DFT results

Bi4O3(BO3)2 [P21/c]
functional: PBE+D3
length of lattice vector a: 11.214 Å
unit cell dimension b: 6.572 Å
unit-cell edge length c: 11.142 Å
β: 90.38 °

LiBaB9O15 [R-3c]
functional: vdW-DF-cx
length of lattice vector a: 11.006 Å
unit-cell edge length c: 17.199 Å
expt.: a = 10.964, c = 17.033 Å (293 K, diffraction)

WAl4 [Cm]
functional: LAK
length of lattice vector a: 5.254 Å
unit cell dimension b: 17.728 Å
unit-cell edge length c: 5.214 Å
β: 99.79 °

V6O13 (hexavanadium tridecaoxide) [C2/m, #12]
functional: PBE+U
length of lattice vector a: 12.052 Å
unit cell dimension b: 3.695 Å
unit-cell edge length c: 10.273 Å
β: 100.87 °
expt.: a = 11.922, b = 3.68, c = 10.138 Å (on the paper's own axes)

B2 ScAl
functional: r2SCAN+D4
length of lattice vector a: 3.358 Å
expt.: a = 3.388 Å

Rb4Ge(P2S6)2 [C2/c]
functional: r2SCAN0
length of lattice vector a: 12.498 Å
unit cell dimension b: 8.193 Å
unit-cell edge length c: 23.751 Å
β: 101.08 °

K2B4O7 (dipotassium tetraborate) [P-1, #2]
functional: vdW-DF2
length of lattice vector a: 6.574 Å
unit cell dimension b: 9.735 Å
unit-cell edge length c: 10.546 Å
α: 89.27 °
β: 77.40 °
γ: 78.97 °

Na2MnGe2Se6 [I4/mcm, #140]
functional: MS2
length of lattice vector a: 7.806 Å
unit-cell edge length c: 19.014 Å
expt.: a = 7.772, c = 19.077 Å (153 K, diffraction)